{"formula": "PdAuSn8", "sg": "C222, No. 21", "case": "at 8 GPa", "xc": "PBE", "d_max from Au to its first coordination shell [Å]": 2.867, "ΔV/V0 [%]": -10.47}
{"formula": "Sb4STe5", "sg": "Pm, No. 6", "case": "+3% uniaxial strain along [001]", "xc": "PBE+D3(BJ)", "atomic volume [Å³ per atom]": 30.8}
{"formula": "Pd3TeSe5", "sg": "P3m1", "xc": "optB88-vdW", "remark": "doubtful: it includes the strain energy of another functional's geometry", "formation energy [eV/atom]": -0.24}
{"formula": "SrLaInO4", "sg": "I4mm, No. 107", "xc": "PBE", "formation energy [eV/atom]": -2.46}
{"formula": "GeSi3", "sg": "P-4m2", "case": "-1.5% biaxial strain in the (001) plane", "xc": "PBE", "lowest optical-branch frequency at the BZ center (negative for an imaginary mode) [1/cm]": 121.4}
{"formula": "In2AlGaO6", "sg": "Cm, No. 8", "xc": "PBE", "remark": "doubtful", "hole effective mass (harmonic mean over directions) [m0]": 8.836}
{"formula": "HfNbCN", "sg": "R3m, No. 160", "case": "+4.5% biaxial strain in the (0001) plane, other dimensions held", "xc": "PBEsol", "N(E) within ~0.2 eV of EF [states/eV per atom]": 0.372, "mean Fermi velocity ⟨vF⟩ [10⁵ m/s]": 6.176, "E_strained − E_unstrained [meV/atom]": 89.17, "mean in-plane stress σ∥ (positive = tensile) [GPa]": 25.78}
{"formula": "monoclinic HfO2", "sg": "P2_1/c, No. 14", "measured": "volume = 11.53 Å³/atom (diffraction)", "xc": "PET-OMAD-S (machine-learned potential)", "atomic volume [Å³ per atom]": 11.3}
{"formula": "α-YAl3", "xc": "PBEsol", "remark": "doubtful", "N(E) within ~0.2 eV of EF [states/eV per atom]": 0.340}
{"formula": "Cd5Ga3", "sg": "Pmmm, No. 47", "case": "+3% biaxial strain in the (010) plane", "xc": "vdW-DF-C09", "N(E) within ~0.2 eV of EF [states/eV per atom]": 0.347}
{"formula": "MgZrO3", "sg": "Cmcm", "xc": "PBEsol", "hole effective mass (harmonic mean over directions) [m0]": 1.038}
{"formula": "Sr2TiPbO6", "sg": "I4/m, No. 87", "xc": "r2SCAN", "calculated lowest direct band-gap energy E_dir [eV]": 2.151}
{"formula": "CuZn5O6", "sg": "Cm, No. 8", "xc": "PBE", "remark": "doubtful", "net spin moment [μB/atom]": 0.08}
{"formula": "HfSSe", "case": "isolated sheet", "xc": "PBEsol", "calculated energy band gap [eV]": 0.64}
{"formula": "GeTe", "sg": "P6_3/mmc, No. 194", "measured": "GeTe (R3m): formation enthalpy = -7.8 kcal/mol (298 K)", "xc": "PW91", "formation energy [eV/atom]": -0.02}
{"formula": "MgTlH3", "sg": "Pm-3m", "case": "+3% biaxial strain in the (110) plane, other dimensions held", "xc": "TASK", "calculated lowest direct band-gap energy E_dir [eV]": 4.220}
{"formula": "MoS2", "case": "isolated sheet, +0.8% biaxial strain in its plane", "xc": "HSE06", "ionization potential [eV]": 6.41}
{"formula": "zinc-blende GaAs", "sg": "F-43m", "case": "+2% uniaxial strain along [111], other dimensions held", "xc": "MACE-MPA-0 (machine-learned potential)", "lowest optical-branch frequency at the BZ center (negative for an imaginary mode) [1/cm]": 238.4}
{"formula": "TiAgTeSe", "sg": "R3m, No. 160", "case": "at 8 GPa", "xc": "PBEsol", "N(E) within ~0.2 eV of EF [states/eV per atom]": 0.667, "mean Fermi velocity ⟨vF⟩ [10⁵ m/s]": 3.736}
{"formula": "Ni", "measured": "bulk modulus = 188 GPa (fcc, 0 K)", "xc": "CHGNet 0.3.0 (machine-learned potential)", "incompressibility [GPa]": 216}
{"formula": "NbWS2Te2", "case": "sheet", "xc": "PBEsol", "remark": "doubtful", "E_vac − EF [eV]": 4.87}
{"formula": "ScTaS2", "sg": "P-3m1, No. 164", "xc": "SevenNet-l3i5 (machine-learned potential)", "formation energy [eV/atom]": -1.15}
{"formula": "ZrTa3Si4", "sg": "Pmm2, No. 25", "case": "at 6 GPa", "xc": "r2SCAN", "N(E) within ~0.2 eV of EF [states/eV per atom]": 0.379}
{"formula": "Ta2NbN3", "sg": "P3, No. 143", "case": "-2.4% uniaxial strain along [11-20]", "xc": "PBEsol", "atomic volume [Å³ per atom]": 11.1}